DFT results

1. Ag<sub>2</sub>LiCl<sub>2</sub>Br [P3m1], +1.5% (0001) biaxial strain: PET-MAD-S 1.6+D3(BJ) (machine-learned potential) volume 20.8 Å^3/atom
2. zinc silicon nitride [P3m1], +3.6% (0001) biaxial strain: DFT-PBEsol ε<sub>zz</sub> (z normal to the (0001) plane) -1.608 %
3. KYTi<sub>2</sub>O<sub>6</sub> [P4/mmm]: DFT-r2SCAN harmonic mean of the directional hole effective masses 1.389 m0
4. ordered Hf<sub>0.5</sub>Ti<sub>0.5</sub>O<sub>2</sub> [Pmn2<sub>1</sub>]: DFT-PBE harmonic mean of the directional hole effective masses 2.123 m0
5. Ca<sub>5</sub>NiCu<sub>4</sub> [P2<sub>1</sub>/m]: DFT-PBE net magnetization 0.00 Bohr magnetons per atom
6. Co2MoVP4 [P-6m2], +3% uniaxial strain along [0001]: DFT (LDA) volume 12.5 Å^3/atom
7. CsCl-type cesium bromide [Pm-3m]: HSE06@PBE calculated band gap 5.34 eV; vs measured: band gap 7.3 eV (CsCl type, mostly low-temperature values)
8. Sr<sub>3</sub>ZrTi<sub>2</sub>O<sub>9</sub> [P4/mmm]: DFT-r2SCAN (remark: doubtful) harmonic mean of the directional hole effective masses 1.295 m0
9. rock-salt NaF [Fm-3m], +1.5% shear strain between [001] and [110]: GW (G0W0@PBE) calculated E<sub>g</sub>^dir 10.26 eV; vs measured: unstrained NaF (NaCl structure, Fm-3m): band gap 11.6 eV
10. MoNb<sub>2</sub>N<sub>3</sub> [P-3m1]: DFT-PBEsol ΔH<sub>f</sub> -0.88 eV atom⁻¹
11. ScGe<sub>2</sub>SbTe<sub>5</sub> [P3m1], ε_[1-100] = +1%, uniaxial: rev-vdW-DF2 E(ε) − E(0) 0.516 meV/atom, axial stress under uniaxial loading (tensile positive) 0.602 GPa
12. ordered W<sub>0.25</sub>Mo<sub>0.75</sub>S<sub>2</sub> [P-6m2]: GFN1-xTB (tight binding) (remark: doubtful: it relaxed to a cell whose proportions differ from the given one's by over 8%) lowest optical phonon frequency at Γ (imaginary shown as negative) 13.79 1/cm
13. HfNiCd [P-62m]: DFT-PBE highest spin magnetic moment among all atomic sites 0.000 μ_B
14. antiperovskite Ni<sub>3</sub>GaC: PW91 (remark: doubtful: it includes the strain energy of another functional's geometry) ΔH<sub>f</sub> -0.07 eV atom⁻¹
15. Ta2O5 [Pmm2]: PET-OMat-S (machine-learned potential) volume 12.8 Å^3/atom; vs measured: Ta2O5 (Pmmm): volume 12.73 Å³/atom (diffraction)
16. ordered W<sub>0.75</sub>Mo<sub>0.25</sub>Ge<sub>0.25</sub>Si<sub>1.75</sub> [Cm], +1.2% (001) biaxial strain: DFT-r2SCAN DOS near E<sub>F</sub> (about ±0.4 eV) 0.114 states/eV per atom, E(ε) − E(0) 6.253 meV/atom, ⟨σ<sub>∥</sub>⟩ (tension positive) 6.054 GPa
17. TiVCo2 [Pmm2], +1.2% biaxial strain in the (001) plane: DFT-PBE volume 12.6 Å^3/atom
18. NbSi<sub>6</sub>C<sub>5</sub>Ge<sub>2</sub> [R3m]: rev-vdW-DF2 DOS near E<sub>F</sub> (about ±0.4 eV) 0.313 states/eV per atom
19. ordered MnS<sub>0.5</sub>Se<sub>0.5</sub> [C222]: DFT-HSE06 highest spin magnetic moment among all atomic sites 4.396 μ_B
20. Co<sub>3</sub>Pt<sub>2</sub>Cu<sub>3</sub>Al<sub>8</sub> [Pmm2], +1.2% (001) biaxial strain: DFT-PBEsol a 2.944 angstrom, b lattice parameter 5.982 angstrom, cell length c 11.56 angstrom, crystal density 7.941 g/cm3, avg. NN distance r<sub>NN</sub> 2.516 angstrom, min. Pt–1NN distance 2.602 angstrom
21. wurtzite MgO [P63mc]: rigid-ion Morse (force field) (remark: without LO-TO splitting) highest-frequency Γ mode without LO–TO splitting 611 1/cm; vs measured: MgO (rocksalt, Fm-3m): highest zone-centre phonon 396 cm⁻¹ (single crystal, 300 K, infrared spectroscopic ellipsometry)
22. InGaS2 [R3m]: PBE+D3(BJ) harmonic mean of the directional hole effective masses 0.303 m0, shear modulus (VRH average) 18.84 GPa, Hill-averaged Young's modulus 47.28 GPa, second-order elastic constant C<sub>11</sub> 89.96 GPa, second-order elastic constant C<sub>12</sub> 25.76 GPa
23. SnGe4Si [P21]: MACE-MPA-0 (machine-learned potential) lowest optical phonon frequency at Γ (imaginary shown as negative) 67.03 1/cm
24. PbVCSn [P3m1]: DFT (LDA) net magnetization 0.34 Bohr magnetons per atom
25. LaAl<sub>3</sub>C<sub>3</sub> [P6<sub>3</sub>/mmc], +2.4% (0001) biaxial strain: DFT-PBEsol ε<sub>zz</sub> (z normal to the (0001) plane) -1.048 %
26. TiSiO4 [P-6m2], +1% uniaxial strain along [11-20]: rigid-ion Morse (force field) volume 20.1 Å^3/atom
27. InAl<sub>2</sub>As<sub>3</sub> [P3m1]: PBE+D4 incompressibility 66 GPa
28. BaWP<sub>2</sub>O<sub>8</sub> [C2/m]: DFT-PBEsol volume 14.3 Å^3/atom
29. RuCoSi<sub>4</sub> [R-3m], at a pressure of 6 GPa: DFT-r2SCAN ΔV/V -2.920 %
30. ordered Hf<sub>0.25</sub>Zr<sub>0.75</sub>S<sub>2</sub> [I-42m]: SevenNet-0+D3(BJ) (machine-learned potential) (remark: without LO-TO splitting) highest-frequency Γ mode without LO–TO splitting 335 1/cm
31. platinum dibismuthide [I4/mmm], -1% (001) biaxial strain: optB88-vdW calculated band gap 0.00 eV; vs measured: unstrained PtBi2 (Pa-3): band gap 0 eV (a metal, no gap)
32. Ba<sub>3</sub>Fe<sub>2</sub>WO<sub>9</sub> [P6<sub>3</sub>mc]: DFT-r2SCAN net magnetization 0.00 Bohr magnetons per atom